{"formula": "Ag2PtF6", "sg": "P-3", "xc": "r²SCAN, with faces that a learned potential relaxed and DFT didn't", "5 nm particle formation energy from slabs optimized with a machine learning potential rather than DFT [eV atom⁻¹]": -1.422}
{"formula": "CsLuS2", "sg": "R-3m, #166", "xc": "DFT-HSE06", "calculated min. direct gap [eV]": 3.75}
{"formula": "K2Pt2Sn", "sg": "Immm, #71", "xc": "DFT-PBE", "enthalpy of formation [eV atom⁻¹]": -0.3}
{"formula": "W2MoReC4", "sg": "P3m1, #156", "xc": "DFT-r2SCAN", "volume [Å3/atom]": 10}
{"formula": "ZnGa2I4", "sg": "P21, #4", "xc": "r²SCAN+rVV10", "volume [Å3/atom]": 35}
{"formula": "PdHf2Te2", "sg": "I4/mmm, #139", "xc": "DFT-r2SCAN", "enthalpy of formation [eV atom⁻¹]": -0.7}
{"formula": "La2Hf5Be12", "sg": "R-3m", "xc": "DFT-r2SCAN", "enthalpy of formation [eV atom⁻¹]": -0.1}
{"formula": "NdMgNi4", "sg": "F-43m, #216", "xc": "DFT-r2SCAN", "remark": "4f moments left out", "maximum local moment m_max [Bohr magnetons]": 0.22, "saturation magnetization [T]": 0.09, "abs((N_↑ − N_↓)/(N_↑ + N_↓)) at EF [%]": 49, "magnetic energy difference ΔE = E_other − EFM (lowest-energy other order) [meV per magnetic atom]": 6}
{"formula": "BaIrGa", "sg": "P4/nmm, #129", "case": "(001) facet", "xc": "r²SCAN+rVV10", "valence band maximum below the vacuum level [eV]": 2.2}
{"formula": "F–Si(CH2)–NH–Si–Br dimers at +1.5% strain", "xc": "VASP (PBE, initial state)", "ΔBE(Si 2p, right atom) [eV]": 0.87}
{"formula": "RbNa2Ag3Sb2", "sg": "R-3m, #166", "case": "(0001) facet", "xc": "r²SCAN+rVV10", "EA (slab functional) [eV]": 1.96, "IP from the functional used for the slab [eV]": 2.71}
{"formula": "GdHI", "sg": "P-6m2, #187", "xc": "DFT-r2SCAN", "maximum local moment m_max [Bohr magnetons]": 7.04, "saturation magnetization [T]": 1.39, "abs((N_↑ − N_↓)/(N_↑ + N_↓)) at EF [%]": 27}
{"formula": "LiYTe2", "sg": "R-3m", "case": "interstitial H", "xc": "r²SCAN+rVV10, against HSE06's band edges", "ionisation energy of the defect's deepest level with respect to the closer band edge [eV]": 0.70, "donor level below the CBM [eV]": 0.88, "acceptor level of interstitial hydrogen above the valence-band maximum [eV]": 0.70}
{"formula": "Tb2Rh3Ge5", "sg": "Ibam, #72", "xc": "DFT-r2SCAN", "enthalpy of formation [eV atom⁻¹]": -0.9}
{"formula": "ScNi2Ga", "sg": "Fm-3m, #225", "case": "neutral Ni vacancy defect (v_Ni)", "xc": "DFT-r2SCAN", "change in total cell magnetization due to one vacancy [Bohr magnetons]": 0.00}
{"formula": "BaCaNi2Si2", "sg": "Pmc21, #26", "case": "(010) facet, ISPIN = 1", "xc": "DFT-r2SCAN", "work function [eV]": 2.0}
{"formula": "TlCu2S2", "sg": "I4/mmm", "xc": "DFT-PBE", "volume [Å3/atom]": 20, "experiment": "volume = 19.09 Å³/atom (diffraction)"}
{"formula": "Y2Os2Al", "sg": "C2/c, #15", "xc": "DFT-r2SCAN", "remark": "the magnetic order is undecided", "magnetic moment per atom [μB per atom]": 0.1}
{"formula": "BiTeI", "sg": "P3m1, #156", "xc": "rev-vdW-DF2", "density [g/cm^3]": 6.70, "energy relative to the most stable decomposition products [meV per atom]": -32, "experiment": "density = 6.91 g/cm³"}
{"formula": "TlZnGaS4", "sg": "I-4, #82", "case": "(100) facet", "xc": "r²SCAN+rVV10", "specific surface energy [J m⁻²]": 0.6}
{"formula": "hexagonal YAlO3", "xc": "r²SCAN, with faces that PET-OMat relaxed and DFT didn't", "formation energy of a 5 nm nanoparticle (slabs relaxed with an MLIP only) [eV atom⁻¹]": -3.428}
{"formula": "CaPd3", "sg": "Pm-3m, #221", "case": "B interstitial defect (B_i)", "xc": "BEEF-vdW", "single-atom boron binding energy in the host [eV]": 1.83, "volume change on inserting one B atom [Å³]": 5.2, "net cell magnetic moment change ΔM for one added B atom [Bohr magnetons]": 0.00}
{"formula": "GeAsSe", "sg": "Pnna", "xc": "r²SCAN+D4", "density [g/cm^3]": 4.83, "energy relative to the most stable decomposition products [meV per atom]": -23, "experiment": "density = 5.03 g/cm³ (X-ray density, X-ray diffraction)"}
{"formula": "ZrRhSi", "sg": "Pnma, #62", "xc": "DFT-r2SCAN", "density [g/cm^3]": 7.69, "energy relative to the most stable decomposition products [meV per atom]": -81, "atomisation energy per atom [eV atom⁻¹]": 6.43, "density of states at the Fermi energy [per eV per atom]": 0.61}